PET-OMAD-S (machine-learned potential) run on Zr4AlSiC2 [Pm], at 20 GPa finished: volume = 14.2 Å³/atom
PBE run on Ni3TeO6 [R3], no spin (remark: doubtful: it includes the strain energy of another functional's geometry) finished: energy relative to the ferromagnetic start = 255.5 meV per Ni atom
PET-OMat-S (machine-learned potential) run on CrMnNi2As2 [P-62m], +1.5% isotropic strain within the (0001) plane finished: volume = 13.5 Å³/atom
r2SCAN run on Sc2CuGa8 [P4/mmm], constrained to the Lu2CuGa8 lattice finished: mean distance to the nearest neighbour = 2.723 Å, mean distance from the Sc site to its 13 nearest neighbours = 2.976 Å
r2SCAN run on TiW3N2 [Imm2] finished: energy of formation = -0.54 eV/atom
PBEsol run on MgMnBi2 [P4/nmm] finished: density of states within about 0.2 eV of the Fermi level = 0.640 states/eV per atom, largest spin moment on one atom = 3.389 μB
PBEsol run on WMoMnB2 [Cmmm], -2.25% isotropic strain within the (001) plane finished: net moment = 0.38 μB/atom
r²SCAN+D4 run on 2H-SiC [P63mc], started as wurtzite (remark: doubtful: it includes the strain energy of another functional's geometry) finished: energy of formation = -0.38 eV/atom; vs lab value: SiC (phase not stated): formation enthalpy -65.3 kJ/mol, or -0.338 eV/atom (298 K)
PBE run on SnSiO4 [F-43m] finished: volume = 22.7 Å³/atom
PBEsol run on ZnCo3C [Pm-3m] finished: elastic constant C44 = 97.64 GPa, largest spin moment on one atom = 0.368 μB, Poisson's ratio (Hill average) = 0.283, longitudinal speed of sound in a polycrystal = 7.022 km/s, transverse speed of sound in a polycrystal = 3.863 km/s, elastic Debye temperature = 594.8 K
r2SCAN run on Cu2CdSnTe2S2 [Fmm2], +3% isotropic strain within the (001) plane finished: energy relative to the unstrained cell = 8.648 meV/atom, mean in-plane stress, positive in tension = 1.764 GPa
PBE+U run on FeCo2WO6 [P1] finished: lattice constant a = 5.160 Å, lattice constant b = 5.206 Å, lattice constant c = 5.562 Å
PBEsol run on pyrochlore La2Ti2O7, +1% isotropic strain within the (110) plane finished: computed band gap = 2.82 eV; vs lab value: unstrained La2Ti2O7 (P21): optical gap 4.0 eV
PBEsol run on MoTeSe, two-dimensional (2D) nanosheet (remark: without LO-TO splitting) finished: top optical phonon = 328 cm-1
PBEsol run on HgSO4 [F-43m] finished: volume = 24.9 Å³/atom; vs lab value: HgSO4 (Pmn21): volume 12.59 Å³/atom (diffraction)
PBEsol run on MgGaAlO4 [Imma], +3% biaxial strain in the (001) plane, other dimensions held finished: mean distance to the nearest neighbour = 1.970 Å, shortest distance from Al to its first shell of neighbours = 1.936 Å, longest distance from Al to its first shell of neighbours = 1.984 Å
r²SCAN+D3(BJ) run on Pt2S2SeTe [P3m1] finished: density of states within about 0.2 eV of the Fermi level = 0.586 states/eV per atom
GFN1-xTB (tight binding) run on ZrS3 [P21/m], -2% isotropic strain within the (001) plane (remark: doubtful: it relaxed to a cell whose proportions differ from the given one's by over 8%; without LO-TO splitting) finished: top optical phonon = 456 cm-1; vs lab value: unstrained ZrS3 (P21/m): highest zone-centre phonon 530 cm⁻¹ (298 K, Ag mode, Raman)
Stillinger-Weber (force field) run on HgZn3S4 [Pm], +2% isotropic strain within the (010) plane finished: energy relative to the unstrained cell = 5.296 meV/atom, mean in-plane stress, positive in tension = 1.868 GPa
r2SCAN run on TaNbAsP [Pmm2], (001) plane strained biaxially by +1.5%, remaining dimensions unchanged finished: mean distance to the nearest neighbour = 2.587 Å, shortest distance from As to its first shell of neighbours = 2.628 Å, longest distance from As to its first shell of neighbours = 2.638 Å
r2SCAN run on ZrS2 [Pca21] (remark: doubtful: the k-points may have missed a band edge, or a crossing of bands) finished: mean electron mass = 1.03 m_e
PBE run on YMn2O4 [C2/c], +2% biaxial strain in the (001) plane (remark: not the ground state) finished: lattice constant a = 9.087 Å, lattice constant b = 8.886 Å, lattice constant c = 6.338 Å, density = 4.668 g/cm³, mean distance to the nearest neighbour = 2.039 Å, shortest distance from Y to its first shell of neighbours = 2.257 Å
PET-OMAD-S (machine-learned potential) run on YScAl4N6 [Cm] (remark: without LO-TO splitting) finished: top optical phonon = 752 cm-1
LDA run on TaMo [Cmmm] finished: volume = 16.0 Å³/atom
PBEsol run on Mg2SnGeO6 [R3], -1.6% uniaxial deformation along [1-100] finished: volume = 10.5 Å³/atom
HSE06@PBE run on KTlAl2F8 [Cmmm], (001) plane strained biaxially by +2%, remaining dimensions unchanged finished: computed band gap = 6.44 eV
MACE-MPA-0 (machine-learned potential) run on WCo3PtPd3 [P-4m2] finished: lowest optical phonon at the zone centre (negative if imaginary) = 81.06 cm⁻¹
PBE run on HgZnTe2 [P3m1] finished: lowest optical phonon at the zone centre (negative if imaginary) = 45.37 cm⁻¹
PBEsol run on BaSrF4 [P4/mmm] finished: lattice constant a = 4.211 Å, lattice constant c = 6.017 Å, density = 4.682 g/cm³, mean distance to the nearest neighbour = 2.554 Å
HSE06@PBE run on Cd2MgTe3 [I-4m2] finished: computed band gap = 1.97 eV
LDA run on Al2PAs [P3m1] finished: lowest optical phonon at the zone centre (negative if imaginary) = 49.14 cm⁻¹, mean electronic relative permittivity = 8.864, long-wavelength refractive index (mean over directions) = 2.977, birefringence (extraordinary less ordinary index) = 0.000
PBEsol run on CoCu2 [I4/mmm], +2% biaxial strain in the (110) plane, other dimensions held finished: mean distance to the nearest neighbour = 2.484 Å, shortest distance from Co to its first shell of neighbours = 2.484 Å, longest distance from Co to its first shell of neighbours = 2.568 Å